DFT results

Hf3ZrS5Se3 (Pm, monoclinic), two-dimensional crystal, 2 layers by HSE06@PBE → calculated smallest direct gap 1.675 eV
α-GeSe (Pnma), sheet, 3 layers by HSE06@PBE → ionization energy 4.82 eV; vs expt.: GeSe (orthorhombic (GeS-type, Pnma)): ionisation energy = 5.47 eV (photoemission)
CoPd2Ni (P4/mmm, tetragonal) by PBE → lattice constant a 3.826 Å, lattice constant c 3.640 Å
δ-AuSn (P63/mmc), (10-10) surface, 11.3 Å film by PBEsol → density of states within about 0.2 eV of the Fermi level 0.491 states/eV per atom
Y2Pd2Pb (P4/mbm, tetragonal), neutral interstitial Pd, 30-atom cell, from the pure elements by MACE-MPA-0 (machine-learned potential) → formation energy 0.47 eV
Sn3SiGe4 (P3m1, trigonal), substitutional Sb on the Ge site (site 4 of 4), 6.25% Sb by PBE → lattice constant a 4.328 Å, lattice constant c 14.04 Å, mean distance from the doped site to its 4 nearest neighbours 2.796 Å, change in volume per atom 1.904 %
(010) brookite titanium dioxide surface, 4.6 Å film by HSE06 → electron affinity 4.12 eV; vs expt.: TiO2 (rutile, P42/mnm): electron affinity = 4 eV (single crystal, vacuum-reduced n-type, derived using Au work function 4.9 eV, Au Schottky barrier height)
Ta8BC3 (P422, tetragonal) by PBEsol → formation energy -0.29 eV per atom
Sb2S3 (antimony trisulfide), two-dimensional crystal by PBEsol → ionization energy 6.07 eV
rock-salt InN (Fm-3m), (110) surface, 16.5 Å film by PBEsol → work function 4.49 eV
TiGeSb (P4/nmm, tetragonal) by SevenNet-0 (machine-learned potential) → formation energy -0.50 eV per atom
LuBiAl2O6 (R3, rhombohedral) by LDA → hole mass (harmonic mean over directions) 1.552 m_e